Simulation summary

MgCaSrP2 (130) surface in Cmc2_1 / DFT-r2SCAN / ionization potential (IP) 3.31 eV
Ga2GeS in I-42d / DFT-r2SCAN / r2SCAN-calculated ε_inf 11.11
AlSb in F-43m / r2SCAN+rVV10 / compression modulus 57 GPa [experiment: bulk modulus = 58.2 GPa]
Al2Co (100) surface in Fd-3m, NSP calculation / DFT-r2SCAN / E_vac − EF 4.40 eV
PbLi2GeS4 in I-42m / AFQMC on cohesion (with the RPA's size correction) / atomisation energy per atom calculated with AFQMC 3.808 eV atom⁻¹ / correlation share of E_coh 41 %
Ga2Se5 in C2/m / DFT-HSE06 / calculated direct band gap 2.12 eV / calculated band gap with SOC 1.71 eV
RbNaZn3O4 in Cm / DFT-r2SCAN / formation energy -1.57 eV atom⁻¹
VTiO3 in R-3 / DFT-r2SCAN / volume 10.3 Å³/atom
Sn3Bi2Se6 in Cmcm / DFT-HSE06 / calculated direct band gap 0.63 eV / calculated band gap with SOC 0.00 eV
InCsH4 in I4_1/amd / DFT-r2SCAN / volume 20.8 Å³/atom
ordered Mg0.25Zn0.75S in P-43m / DFT-r2SCAN / magnetic moment 0.00 μ_B/atom
Co2GdB6 in Immm / DFT-r2SCAN / modulus of rigidity 155 GPa / Young's modulus (Y) 381 GPa
CaGeTe2 in Pm / the RPA on a reaction (on r2SCAN's orbitals) / energy needed to release solid Te (RPA) -0.15 eV per Te atom
AlZnSbTe in Pmn2_1 / DFT-HSE06 / calculated energy gap 2.13 eV
AuRh2Y2 in Cmmm / DFT-r2SCAN / magnetic moment 0.00 μ_B/atom
Nd3Au3Bi4 in I-43d / DFT-HSE06 (remark: 4f levels left out) / calculated energy gap 0.72 eV